Computed values

LiCaF3 (space group Pnma)
functional: r2SCAN meta-GGA
cell volume per atom: 10.8 Å^3/atom

ClH2P (space group #62)
functional: r2SCAN+D4
volumetric mass density: 1.63 g/cm³
energy relative to competing phases: 110 meV atom⁻¹

Zr2VRe3 intermetallic (space group #194)
functional: r2SCAN meta-GGA
modulus of rigidity (G): 72 GPa
Young modulus: 197 GPa

rock-salt MnO, start: HSE06
functional: spin-polarised G0W0 from HSE06 (with PBE+U's spin-orbit coupling added)
HSE06+G0W0 band gap with spin-orbit coupling: 3.64 eV
energy separation between spin-up and spin-down conduction band minima from one-shot GW on HSE06 with spin-orbit interaction: 0.00 eV
offset of the lowest unoccupied d level above the conduction band edge from HSE06-based G₀W₀ including spin-orbit coupling: 2.06 eV

cesium mercury selenide (Cs2Hg3Se4) (space group #72)
functional: r2SCAN+rVV10
magnetic moment per atom: 0.00 μB per atom

potassium iron sulfide (KFeS2) (space group #15)
functional: DFT (PBE)
volumetric mass density: 2.63 g/cm³
energy relative to competing phases: -48 meV atom⁻¹
cohesive energy: 3.84 eV per atom
measured: density 2.563 g/cm³

Na2BeB2O5 (space group C2/c), metal: Na
functional: r2SCAN meta-GGA
onset voltage of reduction relative to sodium: 0.27 V
first-step Na uptake capacity: 196 mAh/g
oxidative decomposition voltage relative to sodium metal: 3.16 V
Na capacity of the first oxidation step: 196 mAh/g

FNTh (space group #166)
functional: r2SCAN meta-GGA
formation energy from the elements: -3.13 eV per atom

rubidium lithium arsenide (Rb2LiAs) (space group #63)
functional: r2SCAN+rVV10
computed Eg: 1.09 eV

NaNi2O6Te (space group #20)
functional: r2SCAN+U
cell volume per atom: 13.0 Å^3/atom

titanium oxide (Ti2O3) (space group #15)
functional: r2SCAN+U
current spin polarization along the optimal direction: 0.0 %
maximum altermagnetic spin splitting: 0.00 eV
mean altermagnetic band splitting: 0.000 eV
E(lowest non-altermagnetic order) − E(lowest altermagnetic order): -5.0 meV per magnetic atom

niobium vanadium fluoride (NbVF6) (space group #2)
functional: r2SCAN+U
maximum local moment m_max: 2.20 μ_B
μ_0M_s: 0.40 T
energy of the lowest non-ferromagnetic order relative to the ferromagnetic state: 2 meV per magnetic atom

Br2Eu4O3 (space group #164)
functional: DFT (PBE)
formation energy from the elements: -2.43 eV per atom

Na4O4Si (space group #121)
functional: a learned potential, on a structure that the potential relaxed and DFT didn't
mean atomic volume of the structure optimised with a machine-learned potential and not with DFT: 12.20 Å^3/atom
MLIP formation energy (MLIP-relaxed structure, no DFT relaxation): -2.234 eV per atom
ML-potential decomposition energy (negative if stable, structure relaxed by the potential and not by DFT): 146 meV atom⁻¹
measured: Na4O4Si (P-1): volume 12.71 Å³/atom (diffraction), formation enthalpy -490.3 kcal/mol (single crystal, 298 K)

BaBO2Cl (space group P21)
functional: HSE06 hybrid DFT
computed lowest direct bandgap: 7.09 eV

Cs4KBr5 (space group I-4m2)
functional: r2SCAN+rVV10
formation energy from the elements: -2.00 eV per atom

TiBi2 (space group Fddd)
functional: r2SCAN meta-GGA
modulus of rigidity (G): 39 GPa
Young modulus: 100 GPa

O4SZn (space group #2)
functional: an optimally tuned hybrid with spin-orbit coupling
computed Eg: 9.91 eV

lanthanum lutetium fluoride (LaLuF6) (space group #31)
functional: r2SCAN meta-GGA
formation energy from the elements: -4.42 eV per atom

beryllium telluride (BeTe) (space group #223)
functional: r2SCAN meta-GGA
volumetric mass density: 4.00 g/cm³
energy relative to competing phases: 202 meV atom⁻¹
cohesive energy: 3.30 eV per atom
measured: BeTe (F-43m): density 5.09 g/cm³, cohesive energy 661 kJ/mol (heats of formation)

rhodium boride (Rh5B2) (space group #12)
functional: r2SCAN meta-GGA
cell volume per atom: 11.7 Å^3/atom

sodium calcium antimonide (Na2Ca3Sb4) (space group #14)
functional: DFT (PBEsol)
magnetic moment per atom: 0.00 μB per atom

Li4In intermetallic (space group #166), compare: mixture
functional: PBEsol against the same mixture
ΔE vs. competing-phase mixture (PBEsol): 4 meV atom⁻¹

TaO2F (space group P4/mmm)
functional: r2SCAN+rVV10
cell volume per atom: 15.0 Å^3/atom